compound; symmetry; case; functional; remark; result; measured
Ga6AlInP8; #6; +1.6% [010] uniaxial strain; HSE06@PBE; -; computed bandgap energy 2.03 eV; -
WNiSi; #38; strained +3% in shear between [010] and [100]; GGA-PBEsol; -; electronic density of states near the Fermi level (within about 0.4 eV) 0.614 states/eV per atom; -
ScGaN2; #166; -1.5% [0001] uniaxial strain; GGA-PBE; -; "length of lattice vector a 3.150 Å; unit-cell edge length c 14.73 Å; mass density 5.616 g/cc; mean NN distance 2.182 Å; shortest N–X distance (X in the first shell) 2.171 Å; d_max from N to its first coordination shell 2.218 Å"; -
zinc-blende mercuric selenide; #216; (111) biaxial strain, ε_∥ = +2.4%, ε_⊥ = 0; GGA-PBE; -; "mean NN distance 2.740 Å; shortest Hg–X distance (X in the first shell) 2.740 Å; d_max from Hg to its first coordination shell 2.759 Å"; -
Co3NiGe2Si2; Pm; -; GGA-PBEsol; -; computed bandgap energy 0.00 eV; -
RbKMnF4; #107; +3% biaxial strain parallel to (100); PBEsol+U; -; maximum site-projected spin moment 4.685 Bohr magnetons; -
Mg2PbGeO4; Cm; -; DFT-LDA; doubtful: the cell isn't fully relaxed; hole eff. mass (directional harmonic avg.) 1.260 mₑ; -
ScZnAlO4; R3m; +1% biaxial strain in the (0001) plane; GGA-PBEsol; -; "strain energy per atom 1.859 meV/atom; average in-plane stress (tensile positive) 2.951 GPa"; -
WMoN2; #25; -; GGA-PBEsol; -; "electronic density of states near the Fermi level (within about 0.2 eV) 0.502 states/eV per atom; mean carrier speed at the Fermi energy 5.692 10⁵ m/s"; -
Mg5ZnO6; #164; -; r2SCAN+D3(BJ); -; computed minimum direct band gap 4.246 eV; -
YSc2InN4; #25; -2% biaxial strain parallel to (001); GGA-PBEsol; -; "length of lattice vector a 3.204 Å; b-axis length 4.535 Å; unit-cell edge length c 6.605 Å; mass density 6.049 g/cc; mean NN distance 2.238 Å; shortest Y–X distance (X in the first shell) 2.272 Å"; -
CrMnP2; #164; -; GGA-PBE; -; "electronic density of states near the Fermi level (within about 0.2 eV) 0.616 states/eV per atom; mean carrier speed at the Fermi energy 2.802 10⁵ m/s; spin polarisation near the Fermi level -7.20 %; maximum site-projected spin moment 1.597 Bohr magnetons"; -
Li2TaNbO6; #146; -; GGA-PBE; doubtful; CBM effective mass 1.43 mₑ; -
ZnSiO3; Imm2; -; GGA-PBEsol; -; "length of lattice vector a 2.751 Å; b-axis length 10.86 Å; unit-cell edge length c 5.868 Å; mass density 5.358 g/cc; mean NN distance 1.832 Å; shortest Zn–X distance (X in the first shell) 1.980 Å"; ZnSiO3 (amorphous): density = 3.86 g/cm³ (glass)
Ru4PbSi3; #146; -; MACE-MPA-0 (machine-learned potential); -; "G_H 72.93 GPa; E_VRH 188.6 GPa; elastic tensor component C11 292.2 GPa; elastic tensor component C12 127.4 GPa; elastic tensor component C13 92.49 GPa; elastic tensor component C33 195.3 GPa"; -
RuNiSi4; #166; -; SevenNet-l3i5 (machine-learned potential); -; lowest q = 0 optical phonon frequency ν_opt (minus sign if imaginary) 65.25 cm^-1; -
Ba3O2Se; #164; -; r²SCAN; -; hole eff. mass (directional harmonic avg.) 0.841 mₑ; -
cubic perovskite cesium lead trifluoride; -; -; GGA-PBEsol; -; volume 22.2 Å3/atom; volume = 22.12 Å³/atom (diffraction)
YGaN2; #156; -; DFT-LDA; -; "mass density 5.439 g/cc; mean NN distance 2.002 Å; length of lattice vector a 3.484 Å; unit-cell edge length c 5.421 Å; mean distance between the yttrium site and the 4 closest atoms 2.179 Å"; -
Ga4AsSb3; #38; +1% [010] uniaxial strain; GGA-PBE; -; "strain energy per atom 0.704 meV/atom; uniaxial stress (tension positive) 0.786 GPa"; -
Ge5SiN8; #82; -4.5% biaxial strain parallel to (100); GGA-PBEsol; -; "unit-cell edge length c 6.414 Å; mass density 5.640 g/cc; mean NN distance 1.793 Å; shortest Ge–X distance (X in the first shell) 1.817 Å; d_max from Ge to its first coordination shell 1.856 Å; strain component in the direction normal to (100) 5.431 %"; -
Al2NP; #160; -; DFT-LDA; -; bulk modulus B 117 GPa; -
K4ZnP2; #166; -; GGA-PBEsol; -; volume 33.2 Å3/atom; volume = 34.53 Å³/atom (diffraction)
BaSrOS; #123; -; GGA-PBE; doubtful; hole eff. mass (directional harmonic avg.) 1.165 mₑ; -
Li5ZrNAs2; P4/mmm; -; TPSS; -; electronic density of states near the Fermi level (within about 0.2 eV) 0.097 states/eV per atom; -
InGa7Se7S; #156; -; SevenNet-0+D3(BJ) (machine-learned potential); -; lowest q = 0 optical phonon frequency ν_opt (minus sign if imaginary) 12.16 cm^-1; -
L10 PtFe; P4/mmm; -; r²SCAN; -; "electronic density of states near the Fermi level (within about 0.2 eV) 0.576 states/eV per atom; mean carrier speed at the Fermi energy 5.719 10⁵ m/s; spin polarisation near the Fermi level -50.00 %; maximum site-projected spin moment 3.192 Bohr magnetons"; ordered moment = 2.8 μB (for Fe, by neutron diffraction, on a bulk sample)
rutile niobium(IV) oxide; #136; P = 9 GPa; r2SCAN+rVV10; -; electronic density of states near the Fermi level (within about 0.2 eV) 0.428 states/eV per atom; -
strontium metaplumbate; #221; -; GGA-PBEsol; -; enthalpy of formation -1.68 eV per atom; SrPbO3 (Pnma): formation enthalpy = -949.4 kJ/mol (powder, 298.15 K, isoperibol solution calorimetry in 6M HCl)
LiAc4HgGe2; #166; -; r²SCAN; -; "length of lattice vector a 5.590 Å; unit-cell edge length c 27.52 Å; mass density 8.435 g/cc; mean NN distance 3.372 Å"; -
orthorhombic barium titanium oxide; -; -; PET-OMat-S (machine-learned potential); -; ΔE (vs. P4mm phase) -3.13 meV/atom; -
CuSnO2; Imma; -; GGA-PBEsol; -; d_max from O to its first coordination shell 1.931 Å; -